Computed values

V5W3O20 (space group P-1); r2SCAN+U; energy above hull 25 meV/atom; density 5.27 g/cm³ [experiment: V5W3O20 (monoclinic, R-Nb2O5 type, C2/m): density = 5.21 g/cm³ (X-ray density)]
AlMn8Zr3 (space group P3m1, #156); r²SCAN; plasma frequency 1.09 eV; rms Fermi velocity 1.05 ×10⁵ m/s; resistivity times mean free path 49.8 ×10⁻¹⁶ Ω m²; lowest plasma frequency 1.01 eV; highest plasma frequency 1.24 eV; resistivity times mean free path along best axis 41.4 ×10⁻¹⁶ Ω m²
C12H12Cl4N2Pt (space group P-1, #2); r2SCAN+rVV10; formation energy -0.20 eV/atom
GdK3As2S8 (space group C2/c, #15); r2SCAN+rVV10; bulk over shear modulus 1.80; longitudinal sound speed 3.35 km/s; transverse sound speed 1.89 km/s; mean sound speed 2.10 km/s; Debye temperature 209 K; minimum lattice thermal conductivity 0.44 W/(m K)
SnAl5SrBa4 (space group P-6m2, #187); r²SCAN; bulk modulus 33 GPa
Ag3SeS (space group C2/m, #12); r²SCAN; permittivity at 633 nm (ε1) 4.0; permittivity at 633 nm (ε2) 2.0
TiNa2K3F9 (space group P-3m1, #164); r²SCAN; electrons per atom (filled shells, K 3p) 6.0; band centre from the valence band top (filled shells, K 3p) -10.81 eV; electrons per atom (filled shells, Ti 3d) 1.8; band centre from the valence band top (filled shells, Ti 3d) -4.90 eV; electrons per atom (filled shells, F 2p) 5.7; band centre from the valence band top (filled shells, F 2p) -2.72 eV
InLiTeSe (space group Cc, #9); r2SCAN+rVV10; electron density of states mass 0.24 m_e; effective density of conduction states at 300 K 3e+18 per cm³; distance to the next conduction band 0.94 eV; hole mass 0.62 m_e; hole density of states mass 1.0 m_e; effective density of valence states at 300 K 2.6e+19 per cm³
UAl3 (space group Pm-3m); r²SCAN; mean Bader basin volume (U) 23.6 Å³; mean Bader basin volume (Al) 18.4 Å³
C14H8N6Ni2 (space group C2/c, #15); HSE; calculated band gap 3.86 eV
RhNiSrGe2 (space group P4/nmm, #129); r²SCAN; absorption of a small sphere in water (400 to 700 nm) 24 μm²/μm³; absorption of a small sphere in water (700 to 1350 nm) 5.3 μm²/μm³
RbAtCl4 (space group I4/mcm, #140); r2SCAN+rVV10; field gradient Vzz (Cl) 21.1 ×10²¹ V/m²; field gradient's asymmetry (Cl) 0.05; quadrupole coupling size (Cl) 41.6 MHz; highest NQR line (Cl) 20.8 MHz
C3H10N9NaO5 (space group Pc, #7); r2SCAN+rVV10; hole mass (along b) 3.6 m_e; hole mass (along c) 14 m_e
OsCeSi3 (space group I4mm, #107); r²SCAN; reflectance (450 nm) 50 %; reflectance (550 nm) 50 %; reflectance (633 nm) 52 %; reflectance (650 nm) 54 %
RuAcSiH (space group P4/nmm, #129); r²SCAN; volume 18.5 Å³/atom
C15H11Br2MnN3 (space group C2/c); r2SCAN+rVV10; electrons per atom (filled shells, H 1s) 0.6; band centre from the valence band top (filled shells, H 1s) -6.83 eV; electrons per atom (filled shells, Br 4p) 5.7; band centre from the valence band top (filled shells, Br 4p) -2.09 eV
CuK4CsSb2 (space group R-3m, #166); r2SCAN+SOC; valence spin splitting 0.00 meV; valence spin splitting coefficient α 0.00 eV Å; conduction spin splitting 0.00 meV; conduction spin splitting coefficient α 0.00 eV Å
C3H8AgN5S3 (space group C2/c, #15); r2SCAN+rVV10; volume 11.8 Å³/atom [experiment: volume = 12.08 Å³/atom (100 K, diffraction)]
Y3BiO7 (space group P-1); r²SCAN; mean Bader basin volume (Y) 12.6 Å³; mean Bader basin volume (Bi) 12.8 Å³; mean Bader basin volume (O) 14.5 Å³
AlAg2Pd2 (space group I4/mmm, #139); r²SCAN; nearest neighbours (Pd–Al) 2.57 Å; nearest neighbours (Pd–Ag) 2.88 Å
Au2PtMn (space group P4/mmm, #123); r²SCAN; nearest neighbours (Au–Au) 2.83 Å; nearest neighbours (Mn–Pt) 2.83 Å
MnPb2O2Cl2 (space group C2/m, #12); HSE; calculated least direct gap 3.00 eV; calculated band gap with spin-orbit coupling 2.68 eV
Tl3OBr (space group P63/mmc, #194); HSE; calculated band gap 1.84 eV
TiTl2NaF6 (space group I4/mmm, #139); r2SCAN+U; sizes of spin moments (with spin-orbit coupling, Ti) 0.71 μB; net spin moment (with spin-orbit coupling) 1.00 μB per formula unit